Experiment gives undoped Cd0.5Zn0.5Se (alloy, F-43m) a band gap of 2.1 eV (experimental value quoted from Adachi's 2009 compilation).
Task: estimate the B3LYP result for bismuth on the selenium site (Bi_Se) (next to 1 Cd and 3 Zn) in ordered Cd0.5Zn0.5Se [C2, monoclinic] (1/18 substitution) (remark: doubtful: a hybrid seldom loses a moment, so this one has probably kept a false state from its start).
Answer: calculated largest gap near E_F 0.629 eV, calculated gap between the highest occupied and lowest unoccupied levels 0.000 eV, total spin moment per cell 0.000 μ_B and max. atomic spin moment m_s 0.000 μ_B

Task: estimate the revPBE0 result for a neutral Se vacancy in MgCu2SnSe4 [I-42m] (32-atom cell).
Answer: calculated largest gap near E_F 1.752 eV and calculated gap between the highest occupied and lowest unoccupied levels 1.752 eV

Task: estimate the SCAN0 result for a neutral Se-on-Zn antisite (site 1 of 5) in Cd2Zn5S6Se [R3m] (42-atom cell).
Answer: calculated largest gap near E_F 2.783 eV and calculated gap between the highest occupied and lowest unoccupied levels 2.783 eV

Task: estimate the r2SCAN50 result for ordered In0.5Al0.5As0.5Sb0.5 [P3m1, trigonal].
Answer: calculated largest gap near E_F 2.314 eV and calculated gap between the highest occupied and lowest unoccupied levels 2.314 eV

Task: estimate the hybrid DFT (HSE06) result for arsenic on the selenium site (As_Se) (site 1 of 8) in ordered Cd0.875Zn0.125Se [Cm, monoclinic] (1/16 substitution).
Answer: calculated largest gap near E_F 1.073 eV and calculated gap between the highest occupied and lowest unoccupied levels 0.000 eV

Task: estimate the PBEsol+D3(BJ) result for Te substituting for I in NaICl2 [R-3m] (1 in 7) (remark: doubtful).
Answer: calculated largest gap near E_F 0.451 eV

Task: estimate the hybrid DFT (HSE06) result for arsenic on the sulfur site (As_S) in CsIrS2 [P6_3/mmc, hexagonal] (1/16 substitution) (remark: doubtful: the cells may be in different spin or electronic states, so their differences needn't come from the stated change).
Answer: calculated largest gap near E_F 0.953 eV, calculated gap between the highest occupied and lowest unoccupied levels 0.534 eV, total spin moment per cell 1 μ_B and max. atomic spin moment m_s 0.219 μ_B

Task: estimate the hybrid DFT (HSE06) result for neutral fluorine at an interstitial site (F_i) in CdZn5SeTe5 [P3m1, trigonal] (supercell size: 36 atoms).
Answer: calculated largest gap near E_F 2.136 eV and calculated gap between the highest occupied and lowest unoccupied levels 0.000 eV

Q: What does hybrid DFT (HSE06) give for a neutral selenium vacancy (V_Se) (next to 2 Cd, 1 Hg and 1 Zn) in Cd3HgZn2Se6 [Cm, monoclinic] (supercell size: 36 atoms)?
A: The calculated largest gap near E_F is 1.855 eV and the calculated gap between the highest occupied and lowest unoccupied levels is 1.855 eV.

When undoped BaHgSnS4 (Ama2) is measured, the band gap is 2.77 eV (powder).
Task: estimate the hybrid DFT (HSE06) result for a neutral mercury vacancy (V_Hg) in BaHgSnS4 [Ama2, orthorhombic] (supercell size: 28 atoms).
Answer: calculated largest gap near E_F 1.963 eV, calculated gap between the highest occupied and lowest unoccupied levels 0.041 eV, total spin moment per cell 2 μ_B and max. atomic spin moment m_s 0.394 μ_B

Task: estimate the hybrid DFT (HSE06) result for SrBiAsO5 [P-1, triclinic].
Answer: calculated largest gap near E_F 4.593 eV and calculated gap between the highest occupied and lowest unoccupied levels 4.593 eV

Q: What does r2SCAN+SOC give for Cl substituting for Se in Cu2CdSnS2Se2 [Fmm2] (1 in 8)?
A: The calculated largest gap near E_F is 0.428 eV and the calculated gap between the highest occupied and lowest unoccupied levels is 0.000 eV.

Q: What does hybrid DFT (HSE06) give for a neutral vanadium vacancy (Vac_V) in SrHfV2O8 [P-1, triclinic] (supercell size: 36 atoms)?
A: The calculated largest gap near E_F is 3.004 eV, the calculated gap between the highest occupied and lowest unoccupied levels is 3.004 eV, the total spin moment per cell is 1 μ_B and the max. atomic spin moment m_s is 0.331 μ_B.

Task: estimate the TPSS result for a nanosheet of chromium triiodide (CrI3).
Answer: calculated largest gap near E_F 1.393 eV and calculated gap between the highest occupied and lowest unoccupied levels 1.393 eV

Q: What does RS-DDH give for scandium oxyfluoride (ScOF) [Fddd, orthorhombic]?
A: The calculated largest gap near E_F is 7.729 eV and the calculated gap between the highest occupied and lowest unoccupied levels is 7.729 eV.

In experiments on BP (F-43m), the band gap is 2.0 eV (zinc blende).
Q: What does DD-RSH-CAM give for zinc-blende BP [F-43m]?
A: The calculated largest gap near E_F is 1.977 eV and the calculated gap between the highest occupied and lowest unoccupied levels is 1.977 eV.